Calculated properties

DFT-HSE06 run on CuInSeS in Pmm2, (3,3) superlattice finished: mean atomic volume = 23 Å³ per atom
SCAN run on D019 Ti3Sn in P63/mmc finished: mean atomic volume = 18 Å³ per atom
DFT (LDA) run on MgIr2CoC in P4/mmm finished: mean atomic volume = 12 Å³ per atom
DFT-PBEsol run on tetragonal chromium monoboride in I41/amd finished: mean atomic volume = 8 Å³ per atom; vs expt.: CrB (Cmcm): volume 8.50 Å³/atom (diffraction)
MACE-MPA-0 (machine-learned potential) run on ZrNbFe in P4/mmm, (1,1) superlattice finished: mean atomic volume = 17 Å³ per atom
BEEF-vdW run on ErIrSi3 in I4mm finished: mean atomic volume = 17 Å³ per atom
rVV10 run on HfTaTeSSe2 in Pm, (1,1) superlattice finished: mean atomic volume = 25 Å³ per atom
PET-OMAD-S (machine-learned potential) run on LiMgYAg in F-43m, 1 + 1 superlattice finished: mean atomic volume = 21 Å³ per atom
MEAM (force field) run on MnCoFe2 in P4/mmm, (4,4) superlattice finished: mean atomic volume = 12 Å³ per atom
BEEF-vdW run on In2Au4BiSb in Amm2, (2,2) superlattice finished: mean atomic volume = 24 Å³ per atom
WC run on Mg2LiY in P4/mmm, (1,1) superlattice finished: mean atomic volume = 24 Å³ per atom
DFT-PBEsol run on SrMg2P2 in I4/mmm finished: mean atomic volume = 22 Å³ per atom
DFT-PBEsol run on FeNi2 in P-3m1 finished: mean atomic volume = 11 Å³ per atom
DFT-r2SCAN run on Pt2Mg3Ag3 in R-3m, (1,1) superlattice finished: mean atomic volume = 17 Å³ per atom
PET-MAD-S 1.6 (machine-learned potential) run on Cd3Hg3S4Se2 in P1, (1,1) superlattice finished: mean atomic volume = 27 Å³ per atom
rMS-RPBEl run on Hf2RhAu3 in P4mm finished: mean atomic volume = 18 Å³ per atom
MS0 run on cubic potassium metatantalate finished: mean atomic volume = 13 Å³ per atom; vs expt.: volume 12.69 Å³/atom (298 K, diffraction)
DFT-PBEsol run on WPt2Co in Cmcm finished: mean atomic volume = 14 Å³ per atom
DFT-PBEsol run on PdZnO2 in R-3m finished: mean atomic volume = 11 Å³ per atom
DFT-r2SCAN run on Co4Pt2Al3Ga3 in Pmmm, (2,2) superlattice finished: mean atomic volume = 12 Å³ per atom
DFT-PBEsol run on MoW in P4/nmm, (4,4) superlattice finished: mean atomic volume = 16 Å³ per atom
DFT-r2SCAN run on Ca2VO3 in P-3m1 (remark: not the ground state) finished: mean atomic volume = 12 Å³ per atom
DFT-r2SCAN run on BaMg2AuCd in I4mm finished: mean atomic volume = 27 Å³ per atom
DFT-r2SCAN run on FrCsPtH2 in P4/mmm, (2,2) superlattice finished: mean atomic volume = 27 Å³ per atom
PET-OMat-S (machine-learned potential) run on La2Pd4Sb2AsP in P21/m, (2,2) superlattice finished: mean atomic volume = 21 Å³ per atom
DFT-r2SCAN run on PtAlIn in P4/mmm, (2,2) superlattice finished: mean atomic volume = 19 Å³ per atom
DFT-r2SCAN run on SrYLuH8 in Pmmm, (1,1) superlattice finished: mean atomic volume = 14 Å³ per atom
DFT-PBEsol run on tantalum(III) nitride in P63/mmc finished: mean atomic volume = 10 Å³ per atom; vs expt.: volume 9.89 Å³/atom (diffraction)
DFT-PBEsol run on MgPb2SnSe2S2 in P21/m, (2,2) superlattice finished: mean atomic volume = 25 Å³ per atom
DFT-r2SCAN run on SrMgCu2 in P4/mmm finished: mean atomic volume = 21 Å³ per atom
r2SCAN+D3(BJ) run on SnPbO2 in P21/m, 4 + 4 superlattice finished: mean atomic volume = 19 Å³ per atom
DFT-PBEsol run on HfTiV4Mo2N4 in Pmn21, (2,2) superlattice finished: mean atomic volume = 11 Å³ per atom